* NaCl-type manganese telluride: LAK (remark: not the ground state) average volume per atom 26.8 Å³/atom [measured: volume = 26.73 Å³/atom (diffraction)]
* BiO3Ru [#161], +0.8% biaxial strain in the (0001) plane: LDA average volume per atom 11.7 Å³/atom
* sudburyite (palladium antimonide), at 4 GPa: SCAN average volume per atom 19.7 Å³/atom [measured: PdSb (P63/mmc) at ambient pressure: volume = 20.10 Å³/atom (diffraction)]
* As3I3Sb4 [#8]: PBE+D3(BJ) average volume per atom 30.3 Å³/atom
* SSeSn [#10], +1% uniaxial strain along [001]: PBE+D3 average volume per atom 25.1 Å³/atom
* chalcopyrite magnesium silicon nitride [#122]: GGA-PBE average volume per atom 10.9 Å³/atom
* KGaSe2 [I-42d]: r²SCAN average volume per atom 28.8 Å³/atom
* zirconium titanate (ZrTiO4) [#65], +0.75% uniaxial strain along [010]: PET-OMAD-S (machine-learned potential) average volume per atom 11.6 Å³/atom
* NiSc [#221]: LDA average volume per atom 14.6 Å³/atom [measured: volume = 15.94 Å³/atom (diffraction)]
* HfO4Sn [#166], at 5 GPa: PET-MAD-S 1.6 (machine-learned potential) average volume per atom 10.6 Å³/atom
* boron subphosphide (B6P) [#166]: PET-OMAD-S+D3(BJ) (machine-learned potential) average volume per atom 8.5 Å³/atom
* Cd2Fe2O9Ta2 [#165]: PBE+U average volume per atom 12.6 Å³/atom
* GeSb2Te4 [I-4m2]: GGA-PBEsol average volume per atom 30.7 Å³/atom
* O8Si3Sn [#160], at 1.5 GPa: rigid-ion Morse (force field) average volume per atom 19.4 Å³/atom
* AgBiLi2 [#225]: GGA-PBEsol average volume per atom 18.1 Å³/atom [measured: AgBiLi2 (F-43m): volume = 19.10 Å³/atom (diffraction)]
* 4H-silicon carbide: PET-OMat-S (machine-learned potential) average volume per atom 10.5 Å³/atom [measured: SiC (R3m): volume = 10.33 Å³/atom (diffraction)]
* Mo3S8W [#25], +2% biaxial strain in the (010) plane: GFN1-xTB (tight binding) (remark: doubtful: it relaxed to a cell whose proportions differ from the given one's by over 8%) average volume per atom 18.2 Å³/atom
* MoS2Se2W [#156]: GFN1-xTB (tight binding) average volume per atom 18.1 Å³/atom
* Mo6NiSe8 [#148]: MACE-MPA-0 (machine-learned potential) average volume per atom 20.3 Å³/atom
* ScAl2BN4 [Pm]: GGA-PBEsol average volume per atom 10.1 Å³/atom
* Al2AsIn2Sb3 [#44], at 2 GPa: GGA-PBEsol average volume per atom 23.9 Å³/atom
* HfC [P3m1]: PET-OMat-S (machine-learned potential) average volume per atom 15.8 Å³/atom
* Zn2SeTe [R-3m]: PET-OMAD-S (machine-learned potential) average volume per atom 20.4 Å³/atom
* lutetia (Lu2O3) [#167]: SevenNet-l3i5 (machine-learned potential) average volume per atom 13.6 Å³/atom [measured: Lu2O3 (I213): volume = 13.94 Å³/atom (diffraction)]
* InN4Sc2Y [#139]: PET-OMat-S (machine-learned potential) average volume per atom 12.8 Å³/atom
* PtNiCu2Al4 [Pmmm]: r²SCAN average volume per atom 13.1 Å³/atom
* Al3As2Ga3N3P [#157], -3.6% biaxial strain in the (0001) plane: r²SCAN average volume per atom 15.3 Å³/atom
* Cl8HfZr [#3], +1.5% biaxial strain in the (001) plane: r²SCAN+D3(BJ) average volume per atom 27.7 Å³/atom
* Fe4Ni [#166], at 4.5 GPa: MEAM (force field) average volume per atom 11.4 Å³/atom
* BST50 (BaSrTi2O6) [#225], -0.8% uniaxial strain along [001]: PET-OMat-S (machine-learned potential) average volume per atom 12.7 Å³/atom
* Fe3Mn [#187]: SevenNet-0 (machine-learned potential) average volume per atom 10.8 Å³/atom
* rhombohedral antimony triselenide: LDA average volume per atom 25.6 Å³/atom [measured: Sb2Se3 (Pnma): volume = 26.92 Å³/atom (diffraction)]